Within DFT (PBEsol), N6SSb4 [Pnnm] is found to have a cell volume per atom of 21.2 Å³/atom.
Within DFT (PBEsol), NpAu2Si2 [I4/mmm] is found to have a cell volume per atom of 17.9 Å³/atom. Experiment gives it a volume of 18.44 Å³/atom (diffraction).
Within DFT (LDA), MnPtSSe3 [Pm] (↑↑ spin arrangement) is found to have a cell volume per atom of 18.6 Å³/atom.
Within DFT (r2SCAN), C5MoSi4 [R3m] (ε_biax = +1% in the (0001) plane) is found to have a cell volume per atom of 11.0 Å³/atom.
HfTe [I41md] was studied in DFT (PBEsol), where its cell volume per atom equals 22.9 Å³/atom.
C3GeSi [Imm2] (at a pressure of 5 GPa) was studied in PET-OMat-S (machine-learned potential), where its cell volume per atom equals 9.9 Å³/atom.
Within SevenNet-l3i5 (machine-learned potential), Ca2CuF8 [C2/m] (ε_biax = +1% in the (010) plane) is found to have a cell volume per atom of 13.8 Å³/atom.
Co2PdPt [P4/mmm] (alternating spin-up and spin-down (100) planes) was studied in DFT (PBEsol), where its cell volume per atom equals 12.7 Å³/atom.